ScHo3O6 [No. 148]; GGA-PBE; atomic volume 14.1 Å3/atom
CoFe5Mn4 [No. 129]; r²SCAN; enthalpy of formation -0.01 eV per atom
LiBS2O8 [No. 81]; QSGW; calculated VBM–CBM gap 12.25 eV
CdCsSb [No. 129]; HSEsol; ρ_calc 5.73 g/cm3; energy relative to competing phases -89 meV atom⁻¹
Cs2AlH3 [Cmcm]; HSEsol; enthalpy of formation -0.21 eV per atom
LiAu3 [Pm-3m]; r²SCAN; ρ_calc 15.23 g/cm3; energy relative to competing phases -25 meV atom⁻¹; cohesive energy of the solid 3.33 eV per atom; DOS at the Fermi level 0.29 per eV per atom
bismuthinite (Bi2S3); DD-r²SCANH with spin-orbit coupling; calculated VBM–CBM gap 1.58 eV [experiment: band gap = 1.3 eV (orthorhombic)]
BiPbO2I2 [No. 123]; r²SCAN+rVV10; ρ_calc 7.40 g/cm3; energy relative to competing phases 58 meV atom⁻¹; cohesive energy of the solid 3.37 eV per atom
U2VO11P [No. 119]; r²SCAN; atomic volume 19.5 Å3/atom
Co2Sr2O5 [No. 55]; r²SCAN+U; largest local moment 2.74 μB; J_s 0.00 T [experiment: SrCoO2.5 (Ima2): ordered moment = 3.12 μB (for Co, give or take 0.13, the larger of two, on the octahedral site, at 10 K, by neutron diffraction, on a powder)]
inverse Heusler AlMnTi2; GGA-PBEsol; enthalpy of formation -0.20 eV per atom
Pb2Tl2Na3F9 [No. 12]; r²SCAN; ρ_calc 6.47 g/cm3; energy relative to competing phases 65 meV atom⁻¹; cohesive energy of the solid 3.78 eV per atom
AlMnBeO4 [No. 19]; r²SCAN+U; atomic volume 8.8 Å3/atom
K3AuO [Pm-3m]; r²SCAN; atomic volume 28.5 Å3/atom [experiment: volume = 28.78 Å³/atom (diffraction)]
IrZnCsF6 [No. 74]; r²SCAN; total magnetic moment per atom 0.00 μ_B/atom
Sr3VO5 [P4/mmm]; r²SCAN+U+rVV10 (remark: the magnetic order is undecided); total magnetic moment per atom 0.11 μ_B/atom
NpThCN [No. 129]; r²SCAN; total magnetic moment per atom 0.00 μ_B/atom
Cs2PbO3 [Cmcm]; HSE; calculated VBM–CBM gap 2.95 eV
ThBaO3 [No. 74]; PBE0; calculated minimum direct band gap 5.85 eV; ρ_calc 7.61 g/cm3; energy relative to competing phases 18 meV atom⁻¹ [experiment: ThBaO3 (cubic perovskite, Pm-3m): density = 7.63 g/cm³ (theoretical density)]
CsIF4 [No. 140]; GGA-PBE; atomic volume 25.6 Å3/atom
CsAuUTe3 [Cmcm]; r²SCAN+rVV10; atomic volume 35.1 Å3/atom
NbCoNi [Imma]; r²SCAN; calculated VBM–CBM gap 0.00 eV
Al9Pd8Sr2 [No. 166]; GGA-PBE; atomic volume 17.4 Å3/atom
Nb [No. 229]; r²SCAN; atomic volume 18.0 Å3/atom [experiment: volume = 18.07 Å³/atom (diffraction)]
FeCaF6 [No. 9], metal: Li, role: cathode, start: crystal; r²SCAN+U (remark: the crystal is unstable); average discharge voltage to a 1.5 V cutoff vs. Li metal 3.76 V
AlCuRb2Cl6 [No. 5]; GGA-PBE; ρ_calc 2.13 g/cm3; energy relative to competing phases 0 meV atom⁻¹; cohesive energy of the solid 3.30 eV per atom
SnScRbO4 [No. 6]; HSE; calculated minimum direct band gap 4.72 eV; ρ_calc 4.45 g/cm3; energy relative to competing phases 24 meV atom⁻¹
SmBiTe [P4/nmm]; r²SCAN+rVV10 (remark: 4f moments left out); total magnetic moment per atom 0.00 μ_B/atom
tetragonal YLiO2 [No. 141]; HSE; calculated VBM–CBM gap 5.91 eV
L12 Pt3Ti; GGA-PBE; enthalpy of formation -0.86 eV per atom
LiMgCr2O7 [P1]; r²SCAN+U; ρ_calc 3.12 g/cm3
Ba2B7O8N3 [C2]; r²SCAN; shear modulus μ 34 GPa; Young's modulus 89 GPa